When ScB12 [No. 225] is calculated with DFT-PBEsol, the volume is 7.7 Å³ per atom. Experiment gives it a volume of 7.80 Å³/atom (diffraction).
When Lu3Si4 [Immm] is calculated with DFT-r2SCAN, the volume is 18.9 Å³ per atom.
When Ca26CrF54 [No. 71] is calculated with DFT-r2SCAN, the volume is 13.3 Å³ per atom.
We ran DFT-r2SCAN on Nb2CP [No. 194] and found that its volume is 13.7 Å³ per atom.
When Y4AsS3 [No. 139] is calculated with DFT-r2SCAN, the volume is 22.0 Å³ per atom.
When Zr15WO32 [No. 1] is calculated with DFT-r2SCAN, the volume is 11.7 Å³ per atom.
We ran vdW-DF3-opt2 on TiNb2Te6 [No. 12] and found that its volume is 26.1 Å³ per atom.
When LiBiO3 [No. 56] is calculated with DFT-HSE06, the volume is 11.6 Å³ per atom.